DFT results

Experimentally, TaC (Fm-3m) has a formation enthalpy of -0.74 eV/atom (fcc metal sublattice, 298 K). We ran DFT-PBEsol on rock salt tantalum monocarbide in #225 and found that its formation energy is -0.69 eV per atom.

When NbZrN2 in #129 is calculated with DFT-r2SCAN, the formation energy is -1.52 eV per atom.

When L12 NbRh3 is calculated with SCAN, the formation energy is -0.57 eV per atom.

We ran DFT-PBEsol on HfAu2Al in #225 and found that its formation energy is -0.55 eV per atom.

In experiments on ScPt3 (Pm-3m), the formation enthalpy is -380 kJ/mol. When Cu3Au-type ScPt3 is calculated with DFT-PBEsol, the formation energy is -1.06 eV per atom.

We ran DFT-PBEsol on Heusler LuNi2Sn and found that its formation energy is -0.54 eV per atom.

When TaNbC in #156 is calculated with DFT (LDA), the formation energy is -0.58 eV per atom.

When TaNbP2 in #123 is calculated with BLYP (remark: doubtful: it includes the strain energy of another functional's geometry), the formation energy is -0.41 eV per atom.

When TaGa3 in I4/mmm is calculated with SevenNet-l3i5 (machine-learned potential), the formation energy is -0.17 eV per atom.

We ran rev-vdW-DF2 on Zr2TiC3 in #164 and found that its formation energy is -0.94 eV per atom.

We ran PET-OMAD-S (machine-learned potential) on Nb2BAs in #194 and found that its formation energy is -0.74 eV per atom.

When NbVB in P3m1 is calculated with DFT-r2SCAN, the formation energy is -0.24 eV per atom.

When InAlN2 in #160 is calculated with DFT-PBEsol, the formation energy is -0.65 eV per atom.

We ran SevenNet-0 (machine-learned potential) on RuCoNiAl3 in #99 and found that its formation energy is -0.70 eV per atom.

When WHfSi in I4mm is calculated with rSCAN, the formation energy is -0.23 eV per atom.

When Mo3Ga (Pm-3n) is measured, the formation enthalpy is -66.4 kJ/mol (powder, high-temperature direct synthesis calorimetry). We ran DFT-PBE on A15 Mo3Ga in Pm-3n and found that its formation energy is -0.17 eV per atom.